Simulation summary

According to LDA, Ir4Pt2NiRhAl4 (space group I4mm) has an atomic volume of 13.3 Å^3/atom.
At the PET-OMat-S (machine-learned potential) level, NbCd3 (space group Pm-3m) shows an E_form of 0.13 eV per atom.
According to r²SCAN, In2GaAlAs4 (space group R3m) has an E_form of -0.44 eV per atom.
According to PBEsol, Ti2Cu (space group P21/m) has an atomic volume of 14.7 Å^3/atom.
According to DD-RSH-CAM, NaPtO6I (space group P312) has a calculated E_g^dir of 5.641 eV.
When unstrained ZrMo2O8 (C2/c) is measured, the volume is 13.00 Å³/atom (diffraction). At the r²SCAN level, monoclinic zirconium molybdate (space group C2/c) (uniaxial [010] strain of -1.6%) shows an atomic volume of 13.0 Å^3/atom.
Experimentally, GaAs (F-43m) has a thermal conductivity of 46 W/(m K) (typical value), a thermal conductivity of 0.46 W/(cm K) (high resistivity) and a thermal conductivity of 0.46 W/(cm K) (300 K). At the PET-OMAD-S (machine-learned potential) level, wurtzite gallium arsenide (space group P63mc) shows a lattice thermal conductivity at 300 K, averaged over x, y and z of 27.82 W/(m·K), a 300 K lattice thermal conductivity (LTC) transverse to the c axis of 28.17 W/(m·K), a c-axis lattice thermal conductivity at 300 K of 27.13 W/(m·K) and an isotropic average of the lattice thermal conductivity tensor at 300 K in the absence of isotopic disorder of 28.26 W/(m·K).
According to HSE12, gamma2′-AuCd has a calculated band-gap energy of 0.00 eV.
At the PET-MAD-S 1.6 (machine-learned potential) level, Cu2ZnSiS2Te2 (space group C2) (+0.75% biaxial strain in the (001) plane) shows an E(ε) − E(0) of 0.800 meV per atom and a direction-averaged in-plane stress σ_ip (positive for tension) of 0.770 GPa.
At the GW (G0W0 from HSE06) level, Cs2SrCaBr6 (space group Fm-3m) shows a calculated E_g^dir of 6.986 eV.
According to PET-OMat-S (machine-learned potential), HfNiCuIn (space group F-43m) has an E_form of -0.31 eV per atom.
According to PBEsol, Mg2AgGaTe4 (space group I-42m) (remark: doubtful) has a mean electronic dielectric constant ε_∞ of 8.016 and an orientationally averaged refractive index in the long-wavelength limit of 2.831.
At the r²SCAN level, RuAgZnSn (space group F-43m) (remark: doubtful: differences from other cells or methods may come from unequal k-meshes, smearings or other settings) shows a softest optical mode frequency at q = 0 (negative if unstable) of 108.8 1/cm.
At the r²SCAN level, Au5Ag (space group P-62m) (+2.25% shear strain between [0001] and [11-20]) shows a calculated band-gap energy of 0.00 eV.
At the r²SCAN level, Mg3Zr2Ru (space group P4/mmm) shows an E_form of -0.17 eV per atom.
According to r²SCAN, MgCdGe2P4 (space group I-4) has a bulk elastic modulus of 73 GPa.
At the PBEsol level, MgZnPbSnTe4 (space group P2/m) shows an E_form of -0.38 eV per atom.
At the HSEsol level, cadmium aluminate (CdAl2O4) (space group P-42m) shows a calculated E_g^dir of 4.092 eV.
At the LDA level, V5RhAl2 (space group P-4m2) (remark: doubtful: it includes the strain energy of another functional's geometry) shows an E_form of -0.33 eV per atom.
According to r²SCAN, CdAl2SeTe3 (space group P1) (uniaxial [010] strain of +1.5%) has a maximum distance from Te to its first-shell neighbors of 2.848 angstrom and an avg. transverse strain ε_T of -0.466 %.
At the r²SCAN level, Al3NP2 (space group P3m1) shows an E_form of -0.73 eV per atom.
At the rVV10 level, Sb4S3SeTe2 (space group R3m) (+3.6% shear, axes [11-20] and [1-100]) (remark: without LO-TO splitting) shows a highest Γ-point phonon frequency of 239 1/cm.
Experimentally, unstrained CdO (Fm-3m) has a volume of 12.94 Å³/atom (diffraction). At the PBEsol level, wurtzite CdO (space group P63mc) (+4.5% biaxial strain in the (10-10) plane) shows an atomic volume of 16.6 Å^3/atom.
Experiment gives VAu4 (I4/m) a saturation moment per atom of 0.2013 μB (pulsed-field magnetization). At the BEEF-vdW level, VAu4 (space group I4/m) (remark: not the ground state) shows a total magnetic moment per atom of 0.48 μ_B/atom.
At the HSE06 level, CaMnS2O8 (space group C2/m) (remark: without LO-TO splitting) shows a highest Γ-point phonon frequency of 1268 1/cm.
According to r²SCAN, Be4CdZn3Se8 (space group P3m1) (remark: without LO-TO splitting) has a highest Γ-point phonon frequency of 552 1/cm.
According to HSE06, Nb3Co2In3 (space group P-62m) has an E_form of -0.07 eV per atom.
According to PET-OMAD-S (machine-learned potential), HfTiGaC (space group P-3m1) has an elastic constant C44 of 97.42 GPa, a ν_H of 0.215, a polycrystalline longitudinal elastic wave velocity v_l of 5.457 km s⁻¹, a transverse sound velocity v_t of the polycrystalline aggregate of 3.288 km s⁻¹ and a θ_D from elastic constants of 442.2 K.
When Cd5SeTe4 (alloy, F-43m) is measured, the band gap is 1.43 eV (photoluminescence). According to HSE06, Cd5SeTe4 (space group R-3m) has a calculated band-gap energy of 0.00 eV.
When Ba2ScTaO6 (Fm-3m) is measured, the band gap is 4.66 eV (powder, diffuse reflectance). According to HSE06, double perovskite Ba2ScTaO6 has a calculated E_g^dir of 4.673 eV.
According to PET-OMAD-S (machine-learned potential), Ag5Sn (space group R32) has a softest optical mode frequency at q = 0 (negative if unstable) of 61.52 1/cm.
At the MVS level, ScIn2AlN4 (space group Amm2) (under 4 GPa) shows a calculated E_g^dir of 2.114 eV.